| Crystal | Symmetry | Method | Remark | Highest-frequency Γ mode without LO–TO splitting [1/cm] | lab value |
|---|---|---|---|---|---|
| NaBa4B3N6 | Im-3m | DFT (r2SCAN) | without LO-TO splitting | 1655 | - |
| CaTa2O6 | Pnma | hybrid DFT (HSE06) | without LO-TO splitting | 922 | - |
| InAlO3 | P6_3/mmc | hybrid DFT (HSE06) | without LO-TO splitting | 790 | - |
| beta-LaSc3(BO3)4 | R32 | hybrid DFT (HSE06) | without LO-TO splitting | 1316 | - |
| orthorhombic perovskite NdVO3 | - | DFT (r2SCAN) | without LO-TO splitting | 632 | - |
| Li2TaNbO6 | R3 | DFT (r2SCAN) | without LO-TO splitting | 902 | - |
| tetragonal LaVO4 | I4_1/amd | DFT (r2SCAN) | without LO-TO splitting | 884 | LaVO4 (monazite, P21/c): highest zone-centre phonon 881 cm⁻¹ (infrared) |
| Cd2Zn2TeSe3 | C2 | HSEsol | without LO-TO splitting | 215 | - |
| Gd2S3-type Y2O3 | Pnma | DFT (r2SCAN) | without LO-TO splitting | 598 | Y2O3 (Ia-3): highest zone-centre phonon 592 cm⁻¹ (powder, Raman) |
| Ba4AgAuO6 | Cmcm | DFT (r2SCAN) | without LO-TO splitting | 584 | - |
| Ca4TbO(BO3)3 | Cm | DFT (r2SCAN) | without LO-TO splitting | 1359 | - |
| BaYCuSe3 | Cmcm | r²SCAN+rVV10 | without LO-TO splitting | 209 | - |